Simulation summary

r2SCAN0 gives α-Zn2V2O7 (+1% biaxial strain in the (001) plane) a computed minimum direct band gap of 5.223 eV.
LDA gives GaBrI2 (space group Cm) a mean atomic volume of 34.2 Å³/atom.
LDA predicts that Rh5Co (space group P4/mmm) (remark: doubtful: it includes the strain energy of another functional's geometry) has a ΔE_f of 0.03 eV atom⁻¹.
When unstrained GaSe (γ, R3m) is measured, the highest zone-centre phonon is 307.4 cm⁻¹ (single crystal, 298 K, A1 mode, Raman scattering). LDA gives 3R-GaSe (+1.5% shear strain between [11-20] and [1-100]) (remark: without LO-TO splitting) a maximum zone-center phonon frequency (no LO-TO splitting) of 312 1/cm.
r²SCAN predicts that SrRh2Zn (space group R-3m) has a ρλ figure of merit for basal-plane transport of 16.80 10⁻¹⁶ Ω m² and a ρ_0λ along c of 187.8 10⁻¹⁶ Ω m².
GGA-PBEsol predicts that MgCd2Zn2Se5 (space group R3m) has a ΔE_f of -0.72 eV atom⁻¹.
GGA-PBEsol predicts that Ag2AlBS4 (space group I-4) has a static ε_r of 9.1.
GGA-PBEsol predicts that LuTiGa (space group P4/nmm) has a ΔE_f of -0.43 eV atom⁻¹.
MACE-MPA-0 (machine-learned potential) gives ZrFe4Co (space group R3m) a mean atomic volume of 13.4 Å³/atom.
BEEF-vdW gives GaAlIn2N4 (space group Pc) a mean atomic volume of 13.5 Å³/atom.
r2SCAN+SOC predicts that HfZrMoN3 (space group P-6m2) has a mean atomic volume of 11.2 Å³/atom.
Measurements on BiFeO3 (R3c) find a volume of 12.46 Å³/atom (298 K, diffraction). vdW-DF2 predicts that BiFeO3 (space group R-3c) (remark: doubtful) has a mean atomic volume of 12.5 Å³/atom.